{"compound": "PtGe3Ni2Si3", "space_group": "Amm2", "method": "PBEsol", "volume per atom [A^3/atom]": 14.7}
{"compound": "U2NBiS2", "space_group": "P-4m2", "method": "r2SCAN", "formation energy [eV atom⁻¹]": -0.91}
{"compound": "Ga2Te5", "space_group": "I4/m", "system": "+3.38% shear strain between [001] and [100]", "experiment": "Ga2Te5 (I4/m): smallest direct gap 1.36 eV (film, optical absorption corrected for scattering)", "method": "SCAN", "calculated direct gap Eg,dir [eV]": 1.230}
{"compound": "Ta2VWN4", "space_group": "P3m1", "system": "-3.6% biaxial strain in the (0001) plane", "method": "PBEsol", "DOS within ~0.2 eV of EF [states/eV per atom]": 0.228, "strain energy per atom [meV per atom]": 68.51, "average in-plane normal stress (+ tensile, − compressive) [GPa]": -32.55}
{"compound": "C3H5N3O8", "space_group": "Cmc21", "system": "at 8 GPa", "experiment": "C3H5N3O8 (Cmc21): a = 14.046, b = 9.607, c = 5.903 Å (293 K, diffraction, on the paper's own axes)", "method": "r2SCAN+D3(BJ)", "unit-cell parameter a [angstrom]": 13.33, "lattice parameter b [angstrom]": 8.678, "c lattice constant [angstrom]": 5.221, "volumetric mass density [g/cm^3]": 2.321, "mean nearest-neighbor separation [angstrom]": 1.170, "minimum first-shell coordination distance d_min of C [angstrom]": 1.077}
{"compound": "Y3Si2C2", "space_group": "I4/mmm", "method": "LDA", "volume per atom [A^3/atom]": 17.0}
{"compound": "Au6InSb", "space_group": "Pmm2", "system": "-1.5% uniaxial strain along [100]", "method": "r2SCAN", "unit-cell parameter a [angstrom]": 4.880, "lattice parameter b [angstrom]": 6.023, "c lattice constant [angstrom]": 5.140, "volumetric mass density [g/cm^3]": 15.59, "mean nearest-neighbor separation [angstrom]": 2.934, "minimum first-shell coordination distance d_min of Sb [angstrom]": 2.928}
{"compound": "TiNi2Ga", "space_group": "P4/mmm", "method": "PBEsol", "B0 [GPa]": 171}